Calculations on hexagonal close-packed Al with DFT (PBE) yield a minimum optical phonon frequency ω_min at the Γ point (imaginary modes negative) of 134.7 cm⁻¹.
With r2SCAN meta-GGA, we obtain for CaZn3O4 (Amm2, no. 38) a maximum first-shell O–neighbour separation r_max of 2.258 Å.
Calculations on Ti4Si3Ge (Fmmm) (-2.4% uniaxial strain along [001]) with r2SCAN meta-GGA yield a volume of 14.7 Å³/atom.
With rev-vdW-DF2, we obtain for W2Mo2SeTe7 (P3m1, no. 156) (+2% isotropic strain within the (0001) plane) (remark: doubtful) a strain energy per atom of 9.081 meV per atom.
With r2SCAN meta-GGA, we obtain for ordered Cd0.5Hg0.5Te (P3m1, no. 156) a minimum optical phonon frequency ω_min at the Γ point (imaginary modes negative) of 22.06 cm⁻¹.
Calculations on SnSe2 (Fd-3m, no. 227) with HSE06@PBE yield a theoretical band gap of 0.81 eV. Experimentally, SnSe2 (P-3m1) has a band gap of 1.0 eV.
With DFT (PBEsol), we obtain for Ni3Fe (R-3m, no. 166) (+1% isotropic strain within the (11-20) plane) a volume of 10.7 Å³/atom. Experimentally, unstrained Ni3Fe (Pm-3m) has a volume of 11.14 Å³/atom (diffraction).
With r2SCAN+D3(BJ), we obtain for RbZn2AsSe (I-4m2) a volume of 28.0 Å³/atom.
Calculations on Ge3N4 (I-43d) with DFT (PBEsol) yield an enthalpy of formation of -0.14 eV per atom. As measured, Ge3N4 (phase not stated) has a formation enthalpy of -65.3 kJ/mol (298 K).
Calculations on Ge2BiAsTe5 (P3m1, no. 156) with optB88-vdW yield an enthalpy of formation of -0.12 eV per atom.
With DFT-LDA, we obtain for Ba2BiTaO6 (I4/m, no. 87) (under uniaxial strain of -1.2% in the [001] direction) a strain energy per atom of 1.775 meV per atom and a longitudinal stress in uniaxial tension (+) or compression (−) of -3.222 GPa.
Calculations on TaWS2Se2 (P3m1, no. 156) with optB88-vdW yield a N(E) within ~0.2 eV of EF of 0.438 states/eV per atom.
Calculations on baddeleyite-type TiO2 with HSE03 yield a theoretical direct gap Eg,dir of 3.477 eV. In experiments on TiO2 (anatase, I41/amd), the smallest direct gap is 3.5 eV.
Calculations on AlGaMgO4 (R3m, no. 160) with MACE-MPA-0 (machine-learned potential) yield an enthalpy of formation of -2.51 eV per atom.
With HSE06@PBE, we obtain for NaLiNb2O6 (R3, no. 146) (sheared by +4.5% between the [0001] and [11-20] axes) a theoretical band gap of 5.96 eV.
Calculations on ordered Sc0.5Ga0.5N (R-3m, no. 166) with DFT (PBE) (remark: without LO-TO splitting) yield an ω_max(Γ) of 621 cm⁻¹.
With DFT-LDA, we obtain for PbSnF2Br2 (P4mm, no. 99) (in the unit cell of PbSnF2Cl2) a mh* (harmonic average over directions) of 1.435 mₑ.
Calculations on PbSnO3 (P4mm, no. 99) (4 GPa) with DFT (PBEsol) yield a volume of 13.3 Å³/atom. Experiment gives PbSnO3 (Fd-3m) at ambient pressure a volume of 15.39 Å³/atom (diffraction).
Calculations on La2WMoN6 (Pmm2, no. 25) with DFT (PBE) yield an enthalpy of formation of -0.96 eV per atom.
With GFN1-xTB (tight binding), we obtain for SnSi5Ge6 (Cm, no. 8) (remark: doubtful: the gap is so narrow that the bands may be inverted) a mh* (harmonic average over directions) of 0.186 mₑ.
Calculations on YGa2 (P6/mmm) with DFT-LDA yield a N(E) within ~0.2 eV of EF of 0.436 states/eV per atom and a Fermi-surface average of vF of 6.074 10⁵ m/s.
Calculations on ordered Cd0.5Zn0.5O (P3m1, no. 156) with DFT (PBE) yield a cell parameter a of 3.438 Å, a length of lattice vector c of 17.00 Å, a crystal density of 6.004 g/cm³ and an average nearest-neighbor distance ⟨dNN⟩ of 2.071 Å.
With DFT (PBE), we obtain for Fe7Co (Pmmm, no. 47) (remark: doubtful) a net magnetization of 0.38 μB/atom.
With DFT (PBEsol), we obtain for Fe2In (Cmmm, no. 65) (remark: not the ground state) a cell parameter a of 4.207 Å, a b of 7.343 Å, a length of lattice vector c of 2.725 Å, a crystal density of 8.936 g/cm³ and an average nearest-neighbor distance ⟨dNN⟩ of 2.521 Å.